Simulation summary

crystal; symmetry; system; theory; remark; theoretical bandgap energy [eV]; measured
Ga2Cs2As2O; C2/m, monoclinic; +6.75% shear strain between [100] and [010]; PBEsol; -; 0.9; -
SnGa2MgAs4; I-42m, tetragonal; -; PBE0; -; 1.7; -
Na2MnSnBr6; R3; -; r2SCAN; -; 2.5; -
zinc-blende MgSe; F-43m; +1.2% biaxial strain in the (111) plane; PBEsol+D3(BJ); -; 2.5; unstrained MgSe (zinc blende, F-43m): band gap 4.05 eV (300 K)
Sc2InN3; C2/c; -; GW (G₀W₀@HSE06); -; 2.6; -
TiHf2Te6; P-3m1, trigonal; +1% biaxial strain in the (0001) plane; rVV10; -; 0.0; -
layered perovskite Ta2SrK2O7; -; at 12 GPa; HSE06; -; 3.6; Ta2SrK2O7 (I4/mmm): optical gap 3.8 eV (roughly, at an unstated temperature, by diffuse reflectance, on a powder)
CsKAg2ZrS4; P2; -1.2% biaxial strain in the (010) plane; DD-RSH-CAM; -; 3.8; -
In6PSb2As3; C2, monoclinic; -; r2SCAN; doubtful: the gap is so narrow that the bands may be crossed or inverted; 0.1; -
Be3ZnSe4; P-43m; +1.5% biaxial strain in the (110) plane; PBEsol+D3; -; 2.7; -
GaTe; R-3m; -; rev-vdW-DF2; -; 0.0; GaTe (layered, C2/m): band gap 1.8 eV (0 K)
ZnTa4C2P; P-6m2, hexagonal; -; HSEsol; -; 0.0; -
Sn4O; Pm-3m, cubic; -; TM; -; 0.0; -
InGa5ScSb7; R3m; -; optB86b-vdW; -; 0.0; -
PtSn2HfS8; C2/m, monoclinic; +1.5% biaxial strain in the (100) plane; HSE06; -; 1.6; -
NiRu3Mo2; P3m1, trigonal; +0.75% shear strain between [11-20] and [1-100]; HISS; -; 0.0; -
Be3MgSeTe3; R3m; -2.4% uniaxial strain along [0001], other dimensions held; HSE06; -; 2.3; -
wurtzite zinc monosulfide; P63mc, hexagonal; -0.8% uniaxial strain along [11-20]; optB88-vdW; -; 2.1; unstrained ZnS (2H, P63mc): band gap 3.91 eV (2 K, gap at Gamma)
Ga4N3P; I-42m; -; HLE17; -; 1.3; -
La6Cu3Ni; Amm2; -; vdW-DF3-opt2; -; 0.0; -
Ta4WMo; P4/mmm; -; HSEsol; -; 0.0; -
PbSi4O9; C2; -; GW (G₀W₀@PBEsol); -; 5.0; -
AlTiLaGe2; I-4m2, tetragonal; -; HSE06; -; 0.0; -
Cs2KRbAu4Se4; Imm2; -; DSH; -; 3.5; -
Cd3Be2STe4; Imm2, orthorhombic; at 8 GPa; HSEsol; -; 1.9; -
Cd2MgAs2; P-3m1, trigonal; -; sX-LDA; -; 0.2; -
ordered AuTe0.5Se0.5; Cmc21, orthorhombic; -; HSE06; doubtful: it relaxed to a cell whose proportions differ from the given one's by over 8%; 0.0; -
BiPtZr6Sb; P-6, hexagonal; -; LDA; -; 0.0; -
RbAgPtF6; P312; -; HSE06; -; 4.2; -
A-type Y2O3; P-3m1; +1.8% shear strain between [0001] and [11-20]; PBEsol; -; 4.1; unstrained Y2O3 (Ia-3): optical gap 5.61 eV (polycrystal, Tauc analysis of the UV absorption edge)
alpha-NaFeO2-type SrHfN2; R-3m; -; HSE06; -; 1.2; -
GaRh2Ba2; R-3m, rhombohedral; -; HSE06; -; 0.0; -